First-principles data

compound  symmetry  theory  result  experiment
Sr2ZrRh4Sb3  P-4m2, no. 115  DFT-r2SCAN  shear modulus 35.8 GPa; Young's modulus 96.8 GPa; Poisson ratio 0.35; density 7.92 g/cm³; hydrostatic bulk modulus 107 GPa; universal anisotropy index 0.24  -
Rb2MnH6  Fm-3m, no. 225  DFT-r2SCAN  nearest neighbours (Mn–H) 1.65 Å; nearest neighbours (Rb–H) 3.05 Å  -
Y2Mn12P7  P-6, no. 174  DFT-r2SCAN  states at the Fermi level 0.53 per eV per atom  -
CrTiO4  C2/m, no. 12  r2SCAN+U  electron mass (along b) 1.6 m_e; electron mass (at 2° from c) 36 m_e  -
CaNi6As4  P-6m2, no. 187  DFT-r2SCAN  unscreened plasma energy of free electrons 3.54 eV; least unscreened plasma energy over polarisations 3.30 eV; lowest plasmon 18.56 eV; sunlight absorbed by an opaque piece 45 %; daylight through a 10 nm film 33 %; width of hyperbolic range 0.00 eV  -
LiPdAl2  Fm-3m, no. 225  DFT-r2SCAN  volume 14 Å³ per atom  volume 13.81 Å³/atom (diffraction)
LaPt2Al5  Immm, no. 71  DFT-r2SCAN  electrons per atom (filled shells, Al 3p) 2.1; band centre from the Fermi level (filled shells, Al 3p) -3.81 eV  -
Cs2Ce4Cu4S9  C2/m, no. 12  DFT-r2SCAN  states at the Fermi level per eV per atom of its element (Ce 5d) 0.039; states at the Fermi level per eV per atom of its element (Ce 4f) 0.89; states at the Fermi level per eV per atom of its element (Cu 3d) 0.007; states at the Fermi level per eV per atom of its element (S 3p) 0.003  -
BaNiAuSn2  P4/nmm, no. 129  DFT-r2SCAN  electrons per atom (filled shells, Ba 5p) 6.0; band centre from the Fermi level (filled shells, Ba 5p) -13.30 eV; electrons per atom (filled shells, Ni 3d) 9.0; band centre from the Fermi level (filled shells, Ni 3d) -1.61 eV; electrons per atom (filled shells, Au 5d) 9.7; band centre from the Fermi level (filled shells, Au 5d) -4.59 eV  -
LaPdGa2  Cmmm, no. 65  DFT-r2SCAN  elastic constant (C11) 160 GPa; elastic constant (C12) 59.6 GPa; elastic constant (C13) 51.7 GPa; elastic constant (C22) 186 GPa; elastic constant (C23) 55.3 GPa; elastic constant (C33) 141 GPa  -
AcMgSnBr  R-3m, no. 166  DFT-HSE06  computed least direct gap 1.40 eV; computed band gap with spin-orbit coupling 0.89 eV; computed least direct gap with spin-orbit coupling 1.37 eV  -
Mn4Sb3As  P-6m2, no. 187  DFT-r2SCAN  elastic constant (C11) 102 GPa; elastic constant (C12) 48.7 GPa; elastic constant (C13) 33.1 GPa; elastic constant (C33) 69.5 GPa; elastic constant (C44) 44.7 GPa  -